Q: What does LDA give for monoclinic CsInTe3 in P21/c, monoclinic?
A: The reciprocal of the direction-averaged inverse hole effective mass is 1.016 mₑ.

Task: estimate the PET-MAD-S 1.6 (machine-learned potential) result for a neutral H interstitial in Ru4GeSi3 in R3 (32-atom cell, from the pure elements).
Answer: E_f 0.40 eV

Task: estimate the PBE result for a neutral Hf vacancy in a sheet of HfTe3 (32-atom cell).
Answer: work function Φ 4.92 eV

Task: estimate the PBE result for the hexagonal HfWN2(11-20) surface in P-6m2, hexagonal (8.9 Å slab).
Answer: mean NN distance 2.114 Å, film thickness t from the outermost nuclear positions 7.565 Å and smallest interatomic separation 2.023 Å

Q: What does rev-vdW-DF2 give for a neutral vacancy on the Se sublattice (site 2 of 2) in trigonal Mo2S2TeSe in P3m1, trigonal (36-atom host supercell) (remark: doubtful)?
A: The net spin magnetisation per cell is 0.103 μB and the maximum spin magnetic moment on a single atom is 0.028 μB.

Task: estimate the PBEsol result for trigonal NaCrS2 in P-3m1, trigonal.
Answer: magnetization M 0.75 μB/atom

Task: estimate the r²SCAN result for the body-centered cubic Au(110) surface (6.9 Å slab).
Answer: density of states within about 0.2 eV of the Fermi energy 0.274 states/eV per atom

As measured, Rb2PdC2 (P-3m1) has an optical gap of 2.77 eV (at the absorption edge's inflection point, at an unstated temperature, by diffuse reflectance, on a powder).
Q: What does HSE06@PBE give for the trigonal Rb2PdC2(11-20) surface in P-3m1, trigonal (8.0 Å slab)?
A: The calculated energy gap is 1.80 eV.